Compound, Space group, System, Method, Remark, V/N [Å3/atom], observed
tetragonal AuCu2Zn, #123, -, HSE, -, 14, -
trigonal MgHg5Se4Te2, #156, +2% (0001) biaxial strain, PET-MAD-S 1.6 (machine-learned potential), -, 32, -
rhombohedral Pb3HgSnS5, #160, -, PET-OMat-S (machine-learned potential), -, 26, -
Hf2Mo, Cmcm, -, GGA-PBEsol, -, 19, -
orthorhombic V2Mn3Al, #65, +1.6% axial strain in the [100] direction, r²SCAN, doubtful, 14, -
Cd3Zn3S4Te2, P3m1, -, GGA-PBEsol, -, 25, -
monoclinic Mg3HgRhNi, #5, -, PET-OMat-S (machine-learned potential), -, 18, -
NiMgGa, Amm2, -, r2SCAN+rVV10, -, 16, -
Rb2NaAsBr2Cl4, I4/mmm, -, PET-MAD-S 1.6 (machine-learned potential), -, 30, -
orthorhombic BaLa2O4, #63, -, r²SCAN, -, 18, -
h-MgO, #194, at 8 GPa, PBEsol+D3, -, 10, MgO (Fm-3m) at ambient pressure: volume = 9.34 Å³/atom (diffraction)
hexagonal LaPdSi, #187, +2.4% axial strain in the [1-100] direction, r²SCAN, -, 23, -
rhombohedral Ba4MgS5, #166, -, r²SCAN, -, 30, -
hexagonal BaMgOPo, #186, -, PBEsol+U, -, 28, -
tetragonal CdCN2, #122, -0.75% (100) biaxial strain, HISS, -, 17, unstrained CdCN2 (R-3m): volume = 13.10 Å³/atom (diffraction)
cubic MgAuIn, #216, -, HISS, -, 22, -